DFT results

CaIrAl4Si2 (P4/mmm), applied [100]–[001] shear of +2.4% | DFT-r2SCAN | density of states within about 0.2 eV of the Fermi level 0.185 states/eV per atom | energy relative to the unstrained cell 2.056 meV/atom | shear stress 1.514 GPa
SrH2S2 (P-3m1) | DFT-HSE06 | computed smallest direct gap 4.858 eV
Ag2GeS3 (Cc), (001) biaxial strain, ε = +3% | MN15 | computed band gap 3.11 eV; vs measured: Ag2GeS3 (Cmc21): optical gap 2.04 eV (extrapolated as for an indirect gap, at an unstated temperature, by diffuse reflectance, on a polycrystalline sample)
LiCd2AlTe4 (I-42m) | DFT-PBEsol | bulk modulus 35 GPa
C20H18 (C2), (001) biaxial strain, ε = +3.6% | HLE16 | hole mass (harmonic mean over directions) 5.317 m_e
CBr2OS (P21/c), using the CCl2OS cell parameters | HSE06+D3(BJ) | computed smallest direct gap 3.796 eV | shear modulus (Hill average) 6.96 GPa | Young's modulus (Hill average) 18.10 GPa | Poisson's ratio (Hill average) 0.300
Cd2ZnC10N4O8H14Cl4 (P-1) | DFT-PBEsol | volume 12.2 Å³/atom
Sn3PbO8 (Pm), (001) biaxial strain, ε_∥ = +2%, ε_⊥ = 0 | DFT-PBEsol | onset of strong absorption (10 per μm) 2.174 eV | reflectance at 589 nm 20.27 % | refractive index at 589 nm 2.551 | extinction coefficient at 589 nm 0.435 | refractive index at 193 nm 2.186 | extinction coefficient at 193 nm 0.539
V2Ir5Mn (Amm2) | PET-OMat-S (machine-learned potential) (remark: without LO-TO splitting) | highest zone-center phonon frequency 233 cm-1
Fe12NiPd3 (Pm-3m), using the Fe12Co3Ni cell parameters | DFT-r2SCAN | density of states within about 0.4 eV of the Fermi level 0.714 states/eV per atom | spin polarisation near the Fermi level -65.47 % | largest spin moment on one atom 3.048 μB
ScBiIn2O6 (P-6m2) | DFT-HSE06 | density 6.861 g/cm³ | mean distance to the nearest neighbour 2.143 Å | lattice constant a 3.585 Å | lattice constant c 25.21 Å | mean distance from the Sc site to its 6 nearest neighbours 2.245 Å
Cu5AuAg2In6Sn2 (Fmm2), (010) biaxial strain, ε = +2.4% | PET-OMAD-S (machine-learned potential) | volume 18.9 Å³/atom